formula; symmetry; case; observed; theory; remark; result
Hf3S4Se2; -; sheet, -0.75% biaxial strain in its plane; -; WC; doubtful; electron affinity 5.01 eV
WS₂; No. 194; +3.6% (0001) biaxial strain; -; GFN1-xTB (tight binding); -; electron effective mass 0.53 electron masses
Hf₃VCN₃; No. 38; magnetic moments reversed on every other (001) plane; -; PBE; -; "density 11.84 g/cm³; mean distance to the nearest neighbour 2.206 Å"
RuNb₂CN₂; No. 12; 8 GPa; -; SevenNet-l3i5 (machine-learned potential); doubtful: it relaxed to a cell whose proportions differ from the given one's by over 8%; volume 10.6 Å³ per atom
La₄MnFe₃Si₄; No. 115; -; -; PBEsol; -; volume 19.3 Å³ per atom
Ti₂N₂O; No. 36; cell parameters taken from Ge₂N₂O; -; PBE; -; mean distance from the Ti site to its 4 nearest neighbours 1.874 Å
Heusler MnFe₂Si; -; under uniaxial strain of -2% in the [111] direction; unstrained MnFe2Si (L2_1 full Heusler, Fm-3m): a = 5.664 Å (300 K, powder XRD); PBEsol; -; "lattice constant a 5.500 Å; density 7.776 g/cm³; mean distance to the nearest neighbour 2.340 Å; shortest distance from Si to its first shell of neighbours 2.336 Å; longest distance from Si to its first shell of neighbours 2.397 Å; mean transverse strain 0.442 %"
AgCuIn; No. 160; -; -; PBE; -; "lattice constant a 3.092 Å; lattice constant c 19.77 Å; density 8.713 g/cm³; mean distance to the nearest neighbour 2.728 Å"
PdCu₃InBi; No. 187; 8 GPa; -; PBE; doubtful; density of states within about 0.2 eV of the Fermi level 0.314 states/eV per atom
tetrataenite (NiFe); -; under uniaxial strain of +0.8% in the [001] direction; -; SevenNet-0 (machine-learned potential); without LO-TO splitting; highest zone-center phonon 282 cm⁻¹
FeCr₂Se₄; No. 12; +1.5% (010) biaxial strain; -; r2SCAN; -; "density of states within about 0.2 eV of the Fermi level 0.828 states/eV per atom; energy relative to the unstrained cell 4.349 meV/atom; mean in-plane stress, positive in tension 2.789 GPa"
Pb₂NiWO₆; No. 87; -; -; mBJ; doubtful; hole mass (harmonic mean over directions) 1.074 m_e
MnCoNi; P3m1; +3% biaxial strain in the (0001) plane; -; PBEsol; -; "density of states within about 0.2 eV of the Fermi level 1.503 states/eV per atom; mean Fermi velocity 2.554 10⁵ m/s; spin polarisation near the Fermi level 4.32 %; largest spin moment on one atom 0.945 μB; mean in-plane stress, positive in tension 14.83 GPa"
In₄PNSb₂; No. 25; -; -; PET-OMat-S (machine-learned potential); -; formation energy 0.08 eV per atom
Mo₂SiGe₃; No. 6; 5 GPa; -; r2SCAN; -; "lattice constant a 6.217 Å; lattice constant b 3.396 Å; lattice constant c 8.472 Å; density 8.129 g/cm³; mean distance to the nearest neighbour 2.544 Å; shortest distance from Ge to its first shell of neighbours 2.474 Å"
ScBiSb₂Te₆; -; isolated sheet, biaxial in-plane strain ε = +1.5%; -; PBEsol; -; theoretical smallest direct gap 1.105 eV